Calculated properties

formula & space group & system & experiment & functional & remark & result \\
\hline
orthorhombic AgInS2 (silver indium sulfide) & Pna21 & - & - & DD-RSH-CAM with spin-orbit coupling & - & computed excess of the least direct gap over the band gap by DD-RSH-CAM 0.00 eV \\
tetragonal Cs2PdH4 & P42/mnm & - & - & r2SCAN+rVV10 & - & formation energy -0.3 eV/atom \\
orthorhombic Ba2Pt & Pnnm & (010) slab & - & DFT-PBE & - & work function 2.1 eV \\
tetragonal ZrFe2Si2 & I4/mmm & - & - & DFT-r2SCAN & - & net magnetic moment 0.0 μB/atom \\
tetragonal Rb2CdSiO4 & I-4 & - & - & DFT-r2SCAN & - & net magnetic moment 0.0 μB/atom \\
tetragonal La5Tl2 & I4/mmm & - & - & DFT-PBE & - & volume 34 Å³/atom \\
tetragonal LuCo2B2C & I4/mmm & - & - & DFT-r2SCAN & - & density 8.71 g/cm³; energy above competing phases 26 meV/atom; cohesive energy 6.06 eV/atom; states at Fermi level 0.44 per eV per atom \\
−2%-strained (111)-oriented diamond with nitrogen surface termination & - & - & - & our DFT code (r2SCAN) & - & ionisation potential 7.40 eV; electron affinity 3.01 eV \\
orthorhombic BaBiO2I & Cmcm & - & - & DFT-r2SCAN & - & computed band gap 3.4 eV \\
cubic perovskite rubidium calcium hydride & - & - & - & DFT-r2SCAN & - & density 2.32 g/cm³; energy above competing phases 9 meV/atom; cohesive energy 2.46 eV/atom \\
cubic Dy6Ni16Si7 & Fm-3m & compare: mixture & - & RPBE & 4f levels left out & band gap in RPBE 0.00 eV \\
Pd/MgS(2 ML)/InP(110) & - & - & - & PBEsol line-up and work functions (HSE06 valence edge cancels) & - & pinning slope S 0.44 \\
monoclinic FeSbS & P21/c & (100) slab, treated as non-magnetic & - & r2SCAN+rVV10 & - & surface energy 1.3 J/m2 \\
P-doped (10^18.5 cm⁻³) CdTe alloyed with 35% CdSe and grown at 1000 °C with an anion share of 0.3 & - & - & - & VASP (PBEsol with hybrid band edges) & in holes, at the solubility limit & log10 of the doping limit per cm³ 16.13 \\
BaY2NiO5 & P4/mbm & - & BaY2NiO5 (Immm): band gap = 2.3 eV (photoemission and inverse photoemission) & DFT-HSE06 & - & computed least direct gap 4.51 eV \\
orthorhombic GeS (germanium monosulfide) & Pca21 & - & GeS (amorphous): density = 3.31 g/cm³ (red-brown form, specific gravity) & rev-vdW-DF2 & - & density 4.09 g/cm³; energy above competing phases 33 meV/atom \\